First-principles data

r²SCAN+D4 run on ordered GeSe0.5S0.5 in No. 11 finished: V/N = 22.6 Å3/atom
r2SCAN run on Zr2Sc6CN6 in No. 225 finished: ΔHf = -1.84 eV/atom
r2SCAN run on Ti4CsGe4Te4 in No. 65 finished: net magnetization = 0.00 μ_B/atom
a model fitted to full electron-phonon transport (PBEsol, on bands fitted to HSE06's) run on MgGa2SnN4 in I-42m finished: peak n-type power factor (PF) = 17 μW/(cm K²)
r2SCAN run on CoMg2B6 in No. 51, spin-orbit: if heavy finished: Allen-Dynes logarithmic average frequency ωln (r2SCAN, any SOC correction included) = 49.4 meV, λ × mean-squared phonon energy from r2SCAN (SOC correction included, if any) = 1001 meV²
r2SCAN run on TeO2 in No. 225 finished: V/N = 12.7 Å3/atom; vs measured: TeO2 (P41212): volume 14.70 Å³/atom (diffraction)
r2SCAN run on Y3CaO2N2 in No. 156 finished: absolute reflectance anisotropy between polarizations at 633 nm = 7 points, mean interband contribution to Im ε between 800 and 2500 nm = 0.4, average 700–1350 nm optical absorption per particle volume for a small spherical nanoparticle in water = 2.7 μm² per μm³, average 400–700 nm optical absorption per particle volume for a small spherical nanoparticle in water = 4.3 μm² per μm³
r²SCAN+rVV10 run on MgCs2GeTe4 in No. 121 finished: κph,a (300 K, r2SCAN BTE) = 0.76 W/(m·K), κL along b at 300 K (r2SCAN, phonon BTE) = 0.76 W/(m·K), κph ∥ c (300 K, BTE, r2SCAN) = 1.69 W/(m·K), Λ50 at 300 K (phonon BTE, r2SCAN) = 13.6 nm, isotropic average of the lattice thermal conductivity tensor at 300 K without isotopic disorder (phonon Boltzmann equation, r2SCAN meta-GGA) = 1.09 W/(m·K), 4ph scattering rate Γ_4ph normalised by the total rate for heat-carrying modes at 300 K (BTE with r2SCAN force constants) = 9.1 %
r2SCAN run on Al4IrBaSi2 in No. 123 finished: bulk modulus B0 = 95 GPa
r2SCAN run on WTcSiP in Pmm2, (001) surface finished: γ_surf = 2.21 J/m2
PBEsol run on InReTi2Sc2 in No. 123 finished: ΔHf = -0.25 eV/atom
vdW-DF-cx run on PtPdSe2 in No. 47 finished: ΔHf = -0.21 eV/atom
r²SCAN+U run on CoCs2TeO6 in No. 164 finished: ΔHf = -1.39 eV/atom
r2SCAN run on Re3CoOs in Ama2 finished: net magnetization = 0.00 μ_B/atom
HSE06 run on SnZrRu2 in No. 225 finished: calculated energy gap = 0.48 eV
r2SCAN run on BaNaN in No. 198 finished: ΔHf = -0.23 eV/atom